First-principles data

- CoFe (space group Cmme, #67), (010) slab, 7.9 Å thick: DFT-r2SCAN calculated electronic band gap 0.00 eV; vs measured: bulk CoFe (phase not stated): band gap = 0 eV (metallic, no gap)
- Pd5PtGe3 (space group Amm2): PET-OMat-S (machine-learned potential) G_VRH 36.31 GPa, Young's modulus (Voigt–Reuss–Hill average) 100.8 GPa, maximum zone-centre phonon frequency ω_max of the modelled cell 230.4 1/cm, energy of mixing ΔE_mix (reference states: Pt2Ge and Pd2Ge, both in space group P-62m) -18.02 meV atom⁻¹, Hill-averaged Poisson ratio 0.389, polycrystalline P-wave velocity 4.221 km s⁻¹
- cesium hexachloroplumbate(IV) (Cs2PbCl6) (space group I4/mmm, #139): PET-OMAD-S (machine-learned potential) volume per atom 31.5 Å³/atom; vs measured: Cs2PbCl6 (Fm-3m): volume = 31.39 Å³/atom (diffraction)
- γ-TiCu (space group P4/nmm, #129), (100) slab, 4.7 Å thick: DFT-r2SCAN work function 3.67 eV
- ordered SnS1.75Te0.25 (space group R3m, #160), Sn(i)^{×} defect, supercell size: 24 atoms, reference: pure elements: SevenNet-0 (machine-learned potential) ΔEf -0.03 eV
- ScGa2Al3N6 (space group C2/m, #12), (010) slab, 13.4 Å thick: RPBE E_vac − E_VBM 4.70 eV
- Fe3Pt4Ni5 (space group Pmmm, #47): DFT-r2SCAN near-Fermi-level density of states (DOS, window half-width ≈ 0.4 eV) 0.648 states/eV per atom, spin polarisation of the electronic states near the Fermi level -57.95 %, max. atomic spin moment ms 3.362 μB
- Cd3Se2S (space group Imm2, #44), (100) slab, 6.5 Å thick: DFT-r2SCAN (remark: doubtful: it includes the strain energy of another functional's geometry) surface formation energy 0.41 J/m^2